DFT results

Q: What does RS-DDH give for a Bi_Sb center in Zn₂Si₂As₃Sb [No. 5] (1 in 4)?
A: The computed largest energy gap near the Fermi level is 1.021 eV and the computed gap between the highest occupied and lowest unoccupied levels is 1.021 eV.

Q: What does optPBE-vdW give for Ge substituting for Cd in CdIn2O4 [I41/amd] (1 in 4) (remark: doubtful)?
A: The computed largest energy gap near the Fermi level is 0.393 eV.

In the lab, GeS2 (amorphous) shows an optical gap of 3.15 eV.
Task: estimate the optPBE-vdW result for GeS₂ [No. 137].
Answer: computed largest energy gap near the Fermi level 0.939 eV and computed gap between the highest occupied and lowest unoccupied levels 0.939 eV

In experiments on TiO2 (Pbcn), the band gap is 3.18 eV (powder, nanostructure, valence-loss EELS and UV-VIS diffuse reflectance).
Task: estimate the evGW0@r2SCAN result for a Fe_Ti center in TiO₂-II [No. 60] (1 in 8).
Answer: computed largest energy gap near the Fermi level 1.621 eV and computed gap between the highest occupied and lowest unoccupied levels 1.621 eV